* LiMn3O6 in P21/m: r2SCAN+U mass per unit volume 4.60 g cm⁻³, energy relative to competing phases 63 meV per atom
* CdIn4Sb4Se in R3m: r2SCAN+rVV10 mean atomic volume 33.5 Å3/atom
* Ba-Zn compound BaZn in Cmcm: DFT-r2SCAN calculated bandgap 0.00 eV
* AgNi2F6 in P21/c: r2SCAN+rVV10 mean atomic volume 11.9 Å3/atom
* Mn3SeS2 in Cmcm: DFT-HSE06 calculated bandgap 2.34 eV
* lithium copper selenide LiCuSe in P4/nmm: r2SCANh formation energy per atom -0.83 eV atom⁻¹
* calcium uranium carbide Ca5UC4 in C2: DFT-PBE mean atomic volume 21.2 Å3/atom
* LiAlF4 (lithium aluminum tetrafluoride) in P2/c: DFT-r2SCAN formation energy per atom -3.63 eV atom⁻¹
* NaSrHfNbO6 in F-43m: DFT-r2SCAN mass per unit volume 6.03 g cm⁻³, energy relative to competing phases 22 meV per atom, cohesion energy 6.45 eV atom⁻¹
* Sc-Fe compound ScFe2 in I4/mmm: DFT-r2SCAN mean atomic volume 15.6 Å3/atom; vs observed: ScFe2 (Fd-3m): volume = 14.53 Å³/atom (diffraction)
* LiCo2Ge in Fm-3m: DFT-r2SCAN formation energy per atom -0.07 eV atom⁻¹
* Mn2CrTiS6 in C2: DFT-r2SCAN site magnetic moment (max.) 4.10 μ_B, saturation magnetic polarisation Js 0.00 T, energy by which FM order is favored over the best competing order -64 meV per magnetic atom
* ordered Sr0.5Ca0.5O2 in I-42d: DFT-HSE06 magnetization M 0.00 Bohr magnetons per atom
* cubic potassium trifluoromanganate: DFT-PBE magnetization M 0.00 Bohr magnetons per atom
* HBO2 (metaboric acid) in P2_12_12_1: DFT-r2SCAN mass per unit volume 2.58 g cm⁻³, energy relative to competing phases 40 meV per atom, cohesion energy 5.49 eV atom⁻¹; vs observed: HBO2 (cubic, P-43n): density = 2.487 g/cm³ (single crystal)
* RbCrO2 in P63/mmc: r2SCAN+U (remark: the magnetic order is undecided) magnetization M 0.00 Bohr magnetons per atom
* FeOF (iron(III) oxyfluoride) in Pmmn: r2SCAN+rVV10 mean atomic volume 10.9 Å3/atom
* Li3V7O10 in P1: r2SCAN+U mean atomic volume 9.2 Å3/atom
* ordered Sr0.5Ca0.5S in P4/mmm: r2SCAN+rVV10 magnetization M 0.00 Bohr magnetons per atom
* HfZrO4 in Pc: DFT-HSE06 calculated Eg^dir 5.94 eV
* cesium chromium iodide Cs2CrI4 in P-1: r2SCAN+rVV10 mean atomic volume 42.1 Å3/atom
* CuAu3S2 in C2/c: DFT-r2SCAN magnetization M 0.00 Bohr magnetons per atom
* ordered CsIn0.5Ga0.5H2 in P2_1/m: DFT-r2SCAN mean atomic volume 24.5 Å3/atom
* lithium thallium iron oxide Li2TlFeO4 in I-42m: DFT-r2SCAN compression modulus 75 GPa